DFT results

When Be1 Cu2 Ge1 Te4 in I-42m is calculated with HSE06+D3, the volume per atom is 24.4 Å³ per atom. We ran r²SCAN on Ga2 Ir3 Nd1 in P6/mmm and found that its volume per atom is 17.4 Å³ per atom. We ran r²SCAN on Au2RhSn in P4/mmm and found that its volume per atom is 17.2 Å³ per atom. When Ge1 O4 V1 in I4_1md is calculated with r2SCAN+U, the volume per atom is 9.6 Å³ per atom. When Ba1 Li1 N1 in Pnma is calculated with r²SCAN, the volume per atom is 18.6 Å³ per atom. When Al1 F1 H4 Rb2 in P4/mmm is calculated with r²SCAN, the volume per atom is 17.7 Å³ per atom. When Al1 Co1 Fe4 in P4/mmm is calculated with r²SCAN, the volume per atom is 11.9 Å³ per atom. We ran r2SCAN+rVV10 on Sn2SeS in P21/m and found that its volume per atom is 25.9 Å³ per atom. When spinel magnesium cobaltite is calculated with r²SCAN, the volume per atom is 9.4 Å³ per atom. We ran r²SCAN on CrRh3 in Pm-3m and found that its volume per atom is 13.6 Å³ per atom. We ran r2SCANh on In1 Sc1 Te3 in Cmc2_1 and found that its volume per atom is 34.3 Å³ per atom. We ran r²SCAN on In1 Ir1 O4 in P2/c and found that its volume per atom is 11.8 Å³ per atom. We ran HSE06 on In4Sb3P in Pmm2 and found that its volume per atom is 32.5 Å³ per atom. When Al1 Gd3 O6 in Cmc2_1 is calculated with r²SCAN, the volume per atom is 13.6 Å³ per atom. When SrAg10Al2 in P4/nmm is calculated with r²SCAN, the volume per atom is 18.7 Å³ per atom. When As1 Li1 Mg1 in F-43m is calculated with r²SCAN, the volume per atom is 19.5 Å³ per atom. When Ba1 Bi1 K1 O4 in P4/nmm is calculated with r²SCAN, the volume per atom is 17.4 Å³ per atom. We ran r²SCAN on 2H-niobium disulfide and found that its volume per atom is 20.5 Å³ per atom. When O4 Sc2 Y1 in Cmcm is calculated with r²SCAN, the volume per atom is 11.8 Å³ per atom. We ran r2SCAN+U on Ca5 Cu6 O12 in P2/c and found that its volume per atom is 12.2 Å³ per atom. Experiment gives it a volume of 12.23 Å³/atom (diffraction). When Bi2 La1 Mg2 in P-3m1 is calculated with r²SCAN, the volume per atom is 30.9 Å³ per atom. We ran r2SCAN+rVV10 on Cs1 Ga2 in P2_1/m and found that its volume per atom is 30.4 Å³ per atom. When Ba1 Cu1 Na2 O8 V2 in C2/c is calculated with r²SCAN, the volume per atom is 13.3 Å³ per atom. Measurements on it find a volume of 13.44 Å³/atom (diffraction). When BaYF5 in C2/c is calculated with r²SCAN, the volume per atom is 15.0 Å³ per atom. When τ-manganese aluminum is calculated with r²SCAN, the volume per atom is 13.9 Å³ per atom. We ran HSE06+D3 on F9 O1 P1 Se1 in Pnma and found that its volume per atom is 13.3 Å³ per atom. We ran r²SCAN on Fe8 Ga1 in I4/mmm and found that its volume per atom is 12.0 Å³ per atom. We ran r²SCAN on Ni1 O4 V1 in Cmcm and found that its volume per atom is 11.0 Å³ per atom. We ran r²SCAN on LiTl in Cmcm (no spin) and found that its volume per atom is 21.4 Å³ per atom. In experiments on LiTl (Pm-3m), the volume is 20.32 Å³/atom (diffraction). We ran r²SCAN on ScMg2Al in Pmmm and found that its volume per atom is 20.5 Å³ per atom. We ran r²SCAN on Mg5 S1 Se4 in R-3m and found that its volume per atom is 19.9 Å³ per atom. We ran r²SCAN on AgZnInTe3 in C222 and found that its volume per atom is 32.1 Å³ per atom.